Computed values

[PBEsol] MoWN2 (space group P-6m2): cell volume per atom = 10.0 Å3/atom
[HSE06] CaSe3Sn2 (space group Immm): theoretical band-gap energy = 0.85 eV
[r2SCAN] y-YDS, +2.25% shear, axes [001] and [010]: conduction-band effective mass = 0.49 m_0
[CHGNet 0.3.0+D3(BJ) (machine-learned potential)] PbZrO3 (space group Amm2), +0.75% uniaxial strain along [001]: cell volume per atom = 15.0 Å3/atom; vs measured: unstrained PbZrO3 (Amm2): volume 14.36 Å³/atom (diffraction)
[SCAN] Ni2In3 (space group P-3m1), +2.4% uniaxial strain along [0001]: near-Fermi-level density of states (DOS, window half-width ≈ 0.2 eV) = 0.300 states/eV per atom
[HSE06+D3] fcc Ar (space group Fm-3m), at 3 GPa: length of lattice vector a = 4.861 angstrom, density ρ = 2.310 g/cm^3, avg. NN distance r_NN = 3.437 angstrom, minimum first-shell distance around Ar = 3.437 angstrom, maximum first-shell Ar–neighbour separation r_max = 3.437 angstrom, relative volume variation = -32.66 %; vs measured: Ar (fcc, Fm-3m) at ambient pressure: a = 5.31 Å (4 K), density 1.771 g/cm³ (0 K)
[AM05] PbMg2S3 (space group P3m1) (remark: doubtful: it includes the strain energy of another functional's geometry): ΔH_f = -0.96 eV/atom
[r2SCAN+D3(BJ)] Hf3S2Te4 (space group P3m1): near-Fermi-level density of states (DOS, window half-width ≈ 0.2 eV) = 0.138 states/eV per atom
[PET-OMAD-S (machine-learned potential)] CaTiN2 (space group I41/amd): cell volume per atom = 11.5 Å3/atom; vs measured: CaTiN2 (Pmmn): volume 13.41 Å³/atom (293 K, diffraction)
[r2SCAN+D3(BJ)] ordered Hf0.25Zr0.5Ti0.25Te2 (space group P2/m): mean Ti-site bond distance (CN = 6) = 2.801 angstrom
[PBEsol] Pt4Si3Sr2 (space group I-4m2), -3% equibiaxial strain in (100): near-Fermi-level density of states (DOS, window half-width ≈ 0.2 eV) = 0.574 states/eV per atom, strain-induced change in total energy = 19.02 meV atom⁻¹, average in-plane stress (σ_xx + σ_yy)/2 (tensile > 0) = -5.459 GPa
[PBEsol] MgMnPt2N (space group P4/mmm) (remark: not the ground state): theoretical band-gap energy = 0.00 eV
[r2SCAN] Bi2Cd (space group P-3m1) (remark: without LO-TO splitting): highest optical phonon frequency at Γ = 91 cm-1
[B1WC] RuFeP4 (space group P2/m), +2% biaxial strain in the (001) plane, other dimensions held: theoretical band-gap energy = 1.24 eV
[r2SCAN+D3(BJ)] CuSiO3 (copper metasilicate) (space group Pmma), -1.6% equibiaxial strain in (001) (remark: not the ground state): cell volume per atom = 11.1 Å3/atom; vs measured: unstrained CuSiO3 (R-3): volume 15.50 Å³/atom (diffraction)
[r2SCAN] Cu2O4Zn (space group I4_1/a) (remark: doubtful): conduction-band effective mass = 6.73 m_0
[SevenNet-0+D3(BJ) (machine-learned potential)] ordered W0.5Mo0.5Se2 (space group P-6m2), ordered, space group P-6m2, 0% unlike pairs: cell volume per atom = 20.1 Å3/atom
[SevenNet-0 (machine-learned potential)] La4AgSe7 (space group C2/m) (remark: without LO-TO splitting): highest optical phonon frequency at Γ = 176 cm-1
[r2SCAN] SnSi2O6 (space group C222), +1.2% biaxial strain in the (001) plane: maximum first-shell O–neighbour separation r_max = 1.616 angstrom, (001) out-of-plane strain = -1.615 %
[PBEsol] Al2AuPd (space group P-3m1): lowest zone-center optical phonon frequency (negative if imaginary) = 91.70 cm-1
[r2SCAN] Hf5ZrC2P2 (space group Amm2), +3% biaxial strain in the (100) plane: cell volume per atom = 16.6 Å3/atom
[r2SCAN] AlLaO6ScY (space group R3), -0.5% strain applied along the [11-20] axis: cell volume per atom = 12.4 Å3/atom
[r2SCAN] ordered MgCu2Si0.5Ge0.5S3Se (space group Cm), pressurized to 5 GPa: cell volume per atom = 18.6 Å3/atom
[rev-vdW-DF2] MoPtSe2Te2 (space group P-3m1): cell volume per atom = 23.3 Å3/atom